cubic perovskite CsMnF3 by DFT-r2SCAN → VRH shear modulus G 33.36 GPa, VRH Young's modulus 86.43 GPa, largest local magnetic moment (spin contribution) 4.594 μ_B, Poisson's ratio (Voigt–Reuss–Hill average) 0.295, longitudinal wave speed cL in a polycrystal 4.771 km s⁻¹, polycrystalline transverse sound velocity 2.571 km s⁻¹ [experimental value: ordered moment = 4.77 μB (for Mn, 10 K, neutron powder diffraction)]
Co2 Fe1 Ni4 Zn1 (space group Pmm2, no. 25) by MACE-MPA-0 (machine-learned potential) → VRH shear modulus G 82.58 GPa, VRH Young's modulus 215.1 GPa, Poisson's ratio (Voigt–Reuss–Hill average) 0.302, longitudinal wave speed cL in a polycrystal 5.800 km s⁻¹, polycrystalline transverse sound velocity 3.089 km s⁻¹, Debye temperature from elastic constants 457.0 K
C3 Nb4 V2 (space group P-3m1, no. 164) by PET-OMat-S (machine-learned potential) → VRH shear modulus G 64.26 GPa, VRH Young's modulus 174.8 GPa, elastic constant C11 381.8 GPa, elastic constant C12 126.5 GPa, elastic constant C13 122.3 GPa, elastic constant C33 368.7 GPa
Ge3 Pb1 Se4 (space group Cm, no. 8) by PET-OMat-S (machine-learned potential) → VRH shear modulus G 16.45 GPa, VRH Young's modulus 42.05 GPa, Poisson's ratio (Voigt–Reuss–Hill average) 0.278, longitudinal wave speed cL in a polycrystal 2.999 km s⁻¹, polycrystalline transverse sound velocity 1.663 km s⁻¹, Debye temperature from elastic constants 186.5 K
TaNbSb2 (space group Cm) by PET-OMat-S (machine-learned potential) → VRH shear modulus G 61.33 GPa, VRH Young's modulus 159.1 GPa, Poisson's ratio (Voigt–Reuss–Hill average) 0.297, longitudinal wave speed cL in a polycrystal 4.617 km s⁻¹, polycrystalline transverse sound velocity 2.481 km s⁻¹, Debye temperature from elastic constants 296.3 K
ordered Ta0.5Nb0.5S4 (space group P422, no. 89) by MACE-MPA-0 (machine-learned potential) → VRH shear modulus G 36.65 GPa, VRH Young's modulus 89.82 GPa, elastic constant C11 120.2 GPa, elastic constant C12 36.09 GPa, elastic constant C13 9.30 GPa, elastic constant C33 140.7 GPa
O4 Si1 Zr1 (space group F-43m, no. 216) by SevenNet-l3i5 (machine-learned potential) → VRH shear modulus G 19.10 GPa, VRH Young's modulus 53.96 GPa, elastic constant C11 119.7 GPa, elastic constant C12 94.41 GPa, elastic constant C44 25.21 GPa [experimental value: O4 Si1 Zr1 (zircon, I41/amd): shear modulus = 98.5 GPa (293 K, resonant ultrasound spectroscopy), Young's modulus = 226 GPa (ceramic, 293 K, sintered thin rods)]
NbN (space group Fm-3m) by AM05 → VRH shear modulus G 136.6 GPa, VRH Young's modulus 361.1 GPa, elastic constant C11 719.9 GPa, elastic constant C12 146.1 GPa, elastic constant C44 78.88 GPa, Poisson's ratio (Voigt–Reuss–Hill average) 0.322 [experimental value: shear modulus = 165 GPa (Voigt average of elastic constants measured by neutron scattering), Young's modulus = 360 GPa (cubic, 298 K), C11 = 608 GPa (295 K, neutron scattering), C12 = 134 GPa (295 K, neutron scattering), C44 = 117 GPa (295 K, neutron scattering), Poisson's ratio = 0.26 (sound velocity)]
Ca2 O6 Ti1 Zr1 (space group P4/mmm, no. 123) by rigid-ion Morse (force field) → VRH shear modulus G 101.4 GPa, VRH Young's modulus 256.2 GPa, elastic constant C11 372.3 GPa, elastic constant C12 80.07 GPa, elastic constant C13 87.52 GPa, elastic constant C33 370.3 GPa
Ge3C5 (space group P-43m) by DFT-PBE → VRH shear modulus G 175.8 GPa, VRH Young's modulus 407.1 GPa, elastic constant C11 381.7 GPa, elastic constant C12 106.5 GPa, elastic constant C44 207.1 GPa
Ge1 O6 Ti1 Zn2 (space group R3, no. 146) by rigid-ion Morse (force field) → VRH shear modulus G 79.88 GPa, VRH Young's modulus 208.4 GPa, elastic constant C11 356.8 GPa, elastic constant C12 139.9 GPa, elastic constant C13 82.92 GPa, elastic constant C33 294.8 GPa
As1 Ga1 by GFN1-xTB (tight binding) → VRH shear modulus G 29.79 GPa, VRH Young's modulus 75.86 GPa, elastic constant C11 83.79 GPa, elastic constant C12 41.76 GPa, elastic constant C44 37.64 GPa, Poisson's ratio (Voigt–Reuss–Hill average) 0.273 [experimental value: shear modulus = 46.6 GPa, Young's modulus = 120 GPa (zincblende), C11 = 119 GPa (300 K), C12 = 53.72 GPa (single crystal, 300 K), C44 = 59.9 GPa (zincblende, 300 K), Poisson's ratio = 0.24]
Hf2 N5 Nb1 Zr2 (space group Cm, no. 8) by PET-OMat-S (machine-learned potential) → VRH shear modulus G 122.3 GPa, VRH Young's modulus 316.1 GPa, Poisson's ratio (Voigt–Reuss–Hill average) 0.292, longitudinal wave speed cL in a polycrystal 6.472 km s⁻¹, polycrystalline transverse sound velocity 3.507 km s⁻¹, Debye temperature from elastic constants 512.8 K
Mg2 O6 Si1 Ti1 (space group R3, no. 146) by MACE-MPA-0 (machine-learned potential) → VRH shear modulus G 94.06 GPa, VRH Young's modulus 237.7 GPa, elastic constant C11 348.4 GPa, elastic constant C12 134.3 GPa, elastic constant C13 72.86 GPa, elastic constant C33 275.9 GPa
Al3 C5 Ta3 (space group P63/mmc, no. 194) by SevenNet-l3i5 (machine-learned potential) → VRH shear modulus G 82.36 GPa, VRH Young's modulus 218.3 GPa, elastic constant C11 340.9 GPa, elastic constant C12 196.2 GPa, elastic constant C13 135.1 GPa, elastic constant C33 284.8 GPa
MnCoPd2 (space group Pmmm) by PET-OMat-S (machine-learned potential) → VRH shear modulus G 63.43 GPa, VRH Young's modulus 163.6 GPa, maximum zone-centre vibrational frequency of the computational cell 255.9 cm-1
TaNbC2 (space group P3m1) by MACE-MPA-0 (machine-learned potential) → VRH shear modulus G 152.6 GPa, VRH Young's modulus 398.5 GPa, elastic constant C11 606.1 GPa, elastic constant C12 261.8 GPa, elastic constant C13 228.8 GPa, elastic constant C33 457.1 GPa
Fe1 Pd3 (space group Pm-3m, no. 221), on the lattice of Co3Fe by PET-OMat-S (machine-learned potential) → VRH shear modulus G 187.8 GPa, VRH Young's modulus 514.6 GPa, elastic constant C11 791.3 GPa, elastic constant C12 595.9 GPa, elastic constant C44 290.2 GPa, Poisson's ratio (Voigt–Reuss–Hill average) 0.370
WS2 (space group P63/mmc) by GFN1-xTB (tight binding) → VRH shear modulus G 36.82 GPa, VRH Young's modulus 92.52 GPa, elastic constant C11 204.7 GPa, elastic constant C12 40.03 GPa, elastic constant C13 15.20 GPa [experimental value: WS2 (P63/mmc): Young's modulus = 302.4 GPa (monolayer)]
fcc Tc by MACE-MPA-0 (machine-learned potential) → VRH shear modulus G 80.92 GPa, VRH Young's modulus 220.7 GPa, elastic constant C11 366.2 GPa, elastic constant C12 222.5 GPa, elastic constant C44 87.59 GPa, Poisson's ratio (Voigt–Reuss–Hill average) 0.364 [experimental value: Tc (hcp, P63/mmc): shear modulus = 123 GPa (polycrystal, 298 K), Young's modulus = 322 GPa (polycrystal, 298 K), Poisson's ratio = 0.309 (polycrystal, 298 K)]
B4 Mn1 V1 (space group Pmmm, no. 47) by PET-OMat-S (machine-learned potential) → VRH shear modulus G 198.8 GPa, VRH Young's modulus 481.4 GPa, maximum zone-centre vibrational frequency of the computational cell 933.2 cm-1
zinc-blende Si0.5Ge0.5 (space group F-43m, no. 216) by DFT-PBEsol → VRH shear modulus G 56.32 GPa, VRH Young's modulus 137.4 GPa, relative energy vs. the Cm polymorph 9.08 meV atom⁻¹
MoHfSiN (space group R3m) by PET-MAD-S 1.6 (machine-learned potential) → VRH shear modulus G 76.02 GPa, VRH Young's modulus 201.2 GPa, elastic constant C11 248.9 GPa, elastic constant C12 110.2 GPa, elastic constant C13 184.6 GPa, elastic constant C33 338.9 GPa
antifluorite Mg2Sn (space group Fm-3m, no. 225), on the lattice of Mg2Pb by DFT-PBEsol → VRH shear modulus G 25.90 GPa, VRH Young's modulus 62.97 GPa, elastic constant C11 67.02 GPa, elastic constant C12 21.87 GPa, elastic constant C44 28.38 GPa, Poisson's ratio (Voigt–Reuss–Hill average) 0.216 [experimental value: unstrained Mg2Sn (Fm-3m): shear modulus = 34.2 GPa (single crystal, isotropic average of measured single-crystal elastic constants), C11 = 82.4 GPa (300 K), C12 = 20.8 GPa, C44 = 36.6 GPa (300 K)]